compound, space group, system, theory, remark, result, measured
Al2O3, Pbcn, -, HSE06, -, lattice constant a 7.005 Å; lattice constant b 4.790 Å; lattice constant c 4.930 Å, -
Ni, Fm-3m, -, r²SCAN, -, lattice constant a 3.476 Å, a = 3.524 Å (fcc)
Cu2InBi2Se2O4, I4/mmm, "Sn substituting for In, 1 in 4", rVV10, -, lattice constant a 3.873 Å; lattice constant c 24.79 Å; change in volume per atom -1.492 %, -
AsCa2Rh2, "P-1, No. 2", "Bi replacing As (BiAs), 1-in-6 replacement", r²SCAN, -, lattice constant a 5.640 Å; lattice constant b 5.640 Å; lattice constant c 7.682 Å; mean distance from the doped site to its 4 nearest neighbours 2.700 Å; change in volume per atom 2.003 %, -
Ba2Bi2O2Se3, "C2/m, No. 12", "Mg replacing Bi (MgBi), 1-in-6 replacement", r²SCAN, -, lattice constant a 14.02 Å; lattice constant b 4.146 Å; lattice constant c 9.989 Å; mean distance from the doped site to its nearest neighbour 1.905 Å; change in volume per atom -1.618 %, -
BiSc4SeTe2, "P2/m, No. 10", "Cl replacing Se (ClSe), 1-in-4 replacement", PBEsol, -, lattice constant a 7.057 Å; lattice constant b 4.047 Å; lattice constant c 7.070 Å; mean distance from the doped site to its 6 nearest neighbours 2.921 Å; change in volume per atom 0.332 %, -
palladinite (OPd), -, "N replacing O (NO), 1-in-16 replacement", r²SCAN, -, lattice constant a 3.042 Å; lattice constant c 5.380 Å; mean distance from the doped site to its 4 nearest neighbours 1.966 Å; change in volume per atom -0.509 %, -
BaCaMnTe3, "Cmcm, No. 63", "As replacing Te (AsTe) (6-fold site), 1-in-18 replacement", r²SCAN, not the ground state, lattice constant a 4.571 Å; lattice constant b 15.10 Å; lattice constant c 11.73 Å; mean distance from the doped site to its 6 nearest neighbours 2.999 Å; change in volume per atom -1.811 %, -
Ge2HfO8Sn, "Pm, No. 6", -, r²SCAN, -, lattice constant a 4.584 Å; lattice constant b 3.056 Å; lattice constant c 9.247 Å, -
Cr2GaC MAX phase, P63/mmc, "B substituting for C, 25% B", PBEsol, -, lattice constant a 2.840 Å; lattice constant c 12.40 Å; mean distance from the doped site to its 6 nearest neighbours 1.993 Å; change in volume per atom 0.779 %, -
trigonal BaSi2, "P-3m1, No. 164", -, r²SCAN, -, lattice constant a 4.054 Å; lattice constant c 5.382 Å; density 4.195 g/cm³; mean distance to the nearest neighbour 2.733 Å; mean distance from Ba to its 6 nearest neighbours 3.307 Å, "a = 4.061, c = 5.293 Å (polycrystal, powder XRD), density = 4.26 g/cm³ (high-pressure form, EuGe2 type)"
Au2Ga2Sr, "Cmme, No. 67", "Ge replacing Ga (GeGa) (5-fold site), 1-in-12 replacement", r²SCAN, -, lattice constant a 6.338 Å; lattice constant b 6.397 Å; lattice constant c 10.53 Å; mean distance from the doped site to its 5 nearest neighbours 2.626 Å; change in volume per atom -0.043 %, -
AuPd6Pt, "P4/mmm, No. 123", -, r²SCAN, -, lattice constant a 3.940 Å; lattice constant c 7.863 Å, -
ordered InP0.125As0.75Sb0.125, "Cm, No. 8", -, r²SCAN, -, lattice constant a 29.46 Å; lattice constant b 4.333 Å; lattice constant c 7.501 Å, -
Ag5Se, P-62m, "S substituting for Se, 1 in 6", r²SCAN, -, lattice constant a 5.106 Å; lattice constant c 4.773 Å; mean distance from the doped site to its 12 nearest neighbours 2.932 Å; change in volume per atom -0.585 %, -
F2Mn, "Pbcn, No. 60", "Al replacing Mn (AlMn), 1-in-8 replacement", r²SCAN, -, lattice constant a 4.861 Å; lattice constant b 5.784 Å; lattice constant c 5.384 Å; mean distance from the doped site to its 6 nearest neighbours 1.833 Å; change in volume per atom -1.113 %, -